DFT results

AM05 predicts that Nb<sub>7</sub>Sn (I4/mmm) has an energy of formation of -0.05 eV/atom.

HSEsol predicts that corundum-type Mg<sub>4</sub>Ta<sub>2</sub>O<sub>9</sub> (under biaxial strain of +2% in the (11-20) plane, other dimensions fixed) has a calculated smallest direct gap of 5.815 eV.

r2SCAN predicts that Sr<sub>2</sub>Ga<sub>2</sub>Se<sub>5</sub> (Ima2) has a volume of 27.4 Å³/atom.

r2SCAN+SOC gives SrAlO<sub>3</sub> (Pm-3m) (in the unit cell of SrFeO<sub>3</sub>) a calculated band gap of 0.00 eV.

HSE06 gives Mo2WMn6Si3 (C2/m) a volume of 11.7 Å³/atom.

PBE0@PBE predicts that ZrHfO<sub>4</sub> (R-3m) has a calculated smallest direct gap of 6.290 eV.

r2SCAN+rVV10 predicts that IrPt<sub>3</sub> (Pm-3m) has a volume of 15.0 Å³/atom.

vdW-DF-C09 gives CdZnSSe (R3m) (+1.12% shear strain between [1-100] and [0001]) a calculated smallest direct gap of 0.816 eV. When Cd0.5Zn0.5S0.5Se0.5 (wurtzite, P63mc) is measured, the band gap is 2.45 eV (film, 300 K, optical transmission).